Simulation summary

Calculations on ordered Hf0.5Zr0.25Ti0.25S2 [Pmm2, No. 25] (at p = 4.5 GPa) with PBEsol yield a mean atomic volume of 18.5 Å3/atom.

As measured, FeNi3 (Pm-3m) has a volume of 11.14 Å³/atom (diffraction). With LDA, we obtain for L12 FeNi3 [Pm-3m, No. 221] a mean atomic volume of 10.3 Å3/atom.

With PBE, we obtain for ordered PdSe0.75S1.25 [R3, No. 146] (under biaxial strain of -0.8% in the (0001) plane) a mean atomic volume of 18.8 Å3/atom.

With PBEsol, we obtain for InSnTe2 [P4/mmm] a mean atomic volume of 30.2 Å3/atom.

With PET-OMat-S (machine-learned potential), we obtain for ordered In0.5Al0.5P0.5Sb0.5 [Pmm2, No. 25] (ε_[100] = +1.5%, uniaxial) a mean atomic volume of 28.2 Å3/atom.

With PET-MAD-S 1.6 (machine-learned potential), we obtain for Ge4ScBi3Te10 [Pm, No. 6] a mean atomic volume of 32.6 Å3/atom.

Calculations on Co7Mn [P4/mmm, No. 123] with PBEsol yield a mean atomic volume of 10.4 Å3/atom.

Calculations on CuNaCl2 [P4/mmm, No. 123] with LDA yield a mean atomic volume of 17.3 Å3/atom.

Experimentally, ZnZr (Pm-3m) has a volume of 18.56 Å³/atom (diffraction). With optB86b-vdW, we obtain for CsCl-type ZnZr a mean atomic volume of 18.2 Å3/atom.

With PBE, we obtain for GaIn2SbAs2 [Imm2, No. 44] a mean atomic volume of 29.7 Å3/atom.

As measured, unstrained CdSe (P63mc) has a volume of 28.05 Å³/atom (diffraction). Calculations on wurtzite CdSe [P63mc] (-1.5% uniaxial strain along [11-20]) with MACE-MPA-0+D3(BJ) (machine-learned potential) yield a mean atomic volume of 28.8 Å3/atom.

As measured, unstrained TaSe2 (P63/mmc) has a volume of 21.67 Å³/atom (diffraction). With LDA, we obtain for 1T-tantalum(IV) selenide (under biaxial strain of -4.5% in the (0001) plane) a mean atomic volume of 19.3 Å3/atom.

With SevenNet-0 (machine-learned potential), we obtain for NbTa5C6 [P-6, No. 174] a mean atomic volume of 12.2 Å3/atom.

Calculations on Pt2Ni4FeMn [P-4m2, No. 115] with PBE yield a mean atomic volume of 12.7 Å3/atom.

Calculations on bazirite (barium zirconium trisilicate) (under biaxial strain of -1.5% in the (0001) plane) with PET-MAD-S 1.6+D3(BJ) (machine-learned potential) yield a mean atomic volume of 14.0 Å3/atom.

Calculations on La4TeS3O4 [Cm, No. 8] (under biaxial strain of -0.5% in the (100) plane) with PET-MAD-S 1.6 (machine-learned potential) yield a mean atomic volume of 20.3 Å3/atom.

With PET-MAD-S 1.6 (machine-learned potential), we obtain for PtSnS2Te2 [Cm, No. 8] a mean atomic volume of 26.9 Å3/atom.

In experiments on LaNbO4 (C2/c), the volume is 13.95 Å³/atom (diffraction). Calculations on monoclinic lanthanum orthoniobate with CHGNet 0.3.0 (machine-learned potential) yield a mean atomic volume of 14.4 Å3/atom.

In experiments on Rb2TeO3 (C2/m), the volume is 22.73 Å³/atom (diffraction). With PBEsol, we obtain for rubidium tellurite (Rb2TeO3) [C2/m, No. 12] a mean atomic volume of 23.1 Å3/atom.

Calculations on LiSbCr4O8 [Imm2] with PW91 yield a mean atomic volume of 11.4 Å3/atom.

Calculations on Pt5Ca [P6/mmm, No. 191] (under biaxial strain of +2% in the (11-20) plane) with PET-OMat-S (machine-learned potential) yield a mean atomic volume of 18.9 Å3/atom.

With GFN1-xTB (tight binding), we obtain for Ge7Sn [P3m1] (-3% biaxial strain in the (0001) plane) a mean atomic volume of 24.4 Å3/atom.

With PET-MAD-S 1.6 (machine-learned potential), we obtain for chalcopyrite copper gallium ditelluride (ε_[001] = -1.5%, uniaxial) a mean atomic volume of 27.3 Å3/atom.

Calculations on Ni3O2 [R-3m, No. 166] with PBEsol yield a mean atomic volume of 10.8 Å3/atom.

In the lab, SnCs2As2 (Ibam) shows a volume of 39.40 Å³/atom (diffraction). With PBEsol, we obtain for SnCs2As2 [Ibam, No. 72] a mean atomic volume of 39.0 Å3/atom.

Calculations on ordered Na0.5Li0.5FeF3 [Amm2, No. 38] (spin-polarized, FM) with vdW-DF-cx yield a mean atomic volume of 10.9 Å3/atom.

With PBE, we obtain for SnNaP [P63mc, No. 186] a mean atomic volume of 26.4 Å3/atom.

Measurements on unstrained TaAl3 (I4/mmm) find a volume of 15.75 Å³/atom (293 K, diffraction). With LDA, we obtain for D022 tantalum trialuminide (ε_[110] = +2%, uniaxial) a mean atomic volume of 15.4 Å3/atom.

Calculations on NiRuGe2 [P21/m, No. 11] (under biaxial strain of +2.4% in the (001) plane) with PET-MAD-S 1.6 (machine-learned potential) yield a mean atomic volume of 14.4 Å3/atom.

With revPBE, we obtain for Al2Ga [I4/mmm, No. 139] (at p = 7.5 GPa) a mean atomic volume of 15.7 Å3/atom.

With LDA, we obtain for CuBaSeF [P4/nmm, No. 129] a mean atomic volume of 19.1 Å3/atom.

Calculations on AgAuMg2 [Fm-3m, No. 225] (under biaxial strain of +3% in the (111) plane) with EAM (force field) yield a mean atomic volume of 20.2 Å3/atom.